Experiment gives unstrained CuS (P63/mmc) a volume of 16.82 Å³/atom (55 K, diffraction). We ran DFT (r2SCAN) on copper(II) sulfide [P6₃mc, No. 186] (+1.2% biaxial strain in the (0001) plane) and found that its volume per atom is 17 A^3/atom. We ran DFT (LDA) on Ga₂AlPAs₂ [I-4m2, No. 119] (+0.8% biaxial strain in the (001) plane) and found that its volume per atom is 22 A^3/atom. We ran PET-MAD-S 1.6 (machine-learned potential) on In2Ge2ScGaSe6 [C2] and found that its volume per atom is 24 A^3/atom. When BeHg₂Se₂Te [Imm2, No. 44] is calculated with hybrid DFT (HSE06), the volume per atom is 27 A^3/atom. We ran r²SCAN+D3(BJ) on Pt2S2SeTe [P1] and found that its volume per atom is 20 A^3/atom. We ran PET-OMAD-S (machine-learned potential) on GaAlB2N4 [Amm2] and found that its volume per atom is 8 A^3/atom. When YGe₃ [Cmcm, No. 63] (-1% uniaxial strain along [010]) is calculated with CHGNet 0.3.0 (machine-learned potential), the volume per atom is 21 A^3/atom. We ran PET-OMAD-S (machine-learned potential) on BaCdIn₃ [I4mm, No. 107] and found that its volume per atom is 28 A^3/atom. Measurements on unstrained Li2O (Fm-3m) find a volume of 8.23 Å³/atom (diffraction). We ran DFT (r2SCAN) on lithium oxide [Pnma, No. 62] (+0.5% uniaxial strain along [010]) and found that its volume per atom is 8 A^3/atom. Measurements on K3As (P63/mmc) find a volume of 36.99 Å³/atom (diffraction). When K3As [P63/mmc] is calculated with DFT (PBEsol), the volume per atom is 37 A^3/atom. When BaSr₂CdTe₄ [P2/m, No. 10] is calculated with DFT (PBEsol), the volume per atom is 36 A^3/atom. When In₄P₂AsSb [I-4, No. 82] is calculated with SOGGA, the volume per atom is 28 A^3/atom. We ran PET-OMat-S (machine-learned potential) on L12-ordered Ni₃Co (+1.6% biaxial strain in the (001) plane) and found that its volume per atom is 11 A^3/atom. When TaMo₂CN₂ [Cm, No. 8] is calculated with r²SCAN+SOC, the volume per atom is 10 A^3/atom. When CaLaIn₄ [Imm2, No. 44] (-1% uniaxial strain along [100]) is calculated with r²SCAN+D3(BJ)-ATM, the volume per atom is 27 A^3/atom. We ran DFT (PBEsol) on ordered Mo₀.₂₅W₀.₇₅O₃ [Pm, No. 6] (+1.6% biaxial strain in the (001) plane) and found that its volume per atom is 14 A^3/atom. When Ca₆ZrSe₈ [Fm-3m, No. 225] is calculated with PBEsol0, the volume per atom is 26 A^3/atom. We ran hybrid DFT (HSE06) on NbTa2 [Fd-3m] and found that its volume per atom is 19 A^3/atom. When unstrained SiO2 (P41212) is measured, the volume is 14.27 Å³/atom (296 K, diffraction). When low cristobalite (silica) (-0.5% biaxial strain in the (001) plane) is calculated with Tersoff (force field), the volume per atom is 15 A^3/atom. We ran hybrid DFT (HSE06) on BaAlGa2Si [I4mm] and found that its volume per atom is 22 A^3/atom. When Rh2In2Sn [P-3m1] (+3% biaxial strain in the (0001) plane) is calculated with BLYP, the volume per atom is 22 A^3/atom. We ran rigid-ion Morse (force field) on Li₂SrTiO₄ [I-42m, No. 121] and found that its volume per atom is 12 A^3/atom. Measurements on YCuP2 (Cmme) find a volume of 17.13 Å³/atom (diffraction). When YCuP₂ [I-4m2, No. 119] is calculated with DFT (LDA), the volume per atom is 17 A^3/atom. We ran DFT (PBEsol) on BaRh₂P₂ [I4/mmm, No. 139] and found that its volume per atom is 19 A^3/atom.